Computed values

[HSE06] cesium manganese bromide CsMnBr3 (No. 221): highest spin moment of any atom = 4.551 μB; vs measured: CsMnBr3 (CsNiCl3 type, P63/mmc): ordered moment 3.5 μB (for Mn, 4.5 K)
[HSE06] GeMn3Te4 (No. 121) (remark: not the ground state): highest spin moment of any atom = 4.683 μB
[HSE06] Ca2MnO3 (Immm): highest spin moment of any atom = 4.557 μB
[LDA+U] Mn2As2O7 (C2/m), spins ferromagnetic: highest spin moment of any atom = 4.648 μB
[LDA] C10H14FeN4O12 (No. 2), at 4 gigapascals: highest spin moment of any atom = 3.593 μB
[r2SCAN-L] ErOF (Cmme): highest spin moment of any atom = 2.883 μB
[HSE03] TiOF (P41212), on the lattice of VOF: highest spin moment of any atom = 0.726 μB
[LDA+U] Pb2FeTaO6 (Pmm2) (remark: not the ground state): highest spin moment of any atom = 4.167 μB; vs measured: Pb2FeTaO6 (alloy, R3m): ordered moment 3.08 μB (for Fe, 10 K, neutron powder diffraction)
[HSE06] MnS3Se3Sn2 (No. 8), under biaxial strain of +1% in the (001) plane: highest spin moment of any atom = 3.736 μB
[HSE06] Au2Ni2O6Te (No. 12) (remark: not the ground state): highest spin moment of any atom = 1.720 μB
[PBEsol] Ho2CN2O2 (P-3m1), at 20 GPa (remark: doubtful: the cells may be in different spin or electronic states, so their differences needn't come from the stated change): highest spin moment of any atom = 3.841 μB
[vdW-DF-C09] cesium iron oxide Cs3FeO4 (No. 139): highest spin moment of any atom = 2.914 μB
[AK13] barium uranium nickel oxide Ba2UNiO6 (No. 225): highest spin moment of any atom = 1.599 μB
[HSE06+D3] O (No. 136), at 6 gigapascals: highest spin moment of any atom = 0.830 μB, median ħω of optical transitions = 17.46 eV
[HSE12s] manganese sulfide MnS2 (No. 164): highest spin moment of any atom = 3.723 μB; vs measured: MnS2 (Pa-3): ordered moment 5 μB (for Mn, 4.2 K)
[HSE06] C10H22MnN4O16P4 (No. 2), at 2.5 gigapascals: highest spin moment of any atom = 4.404 μB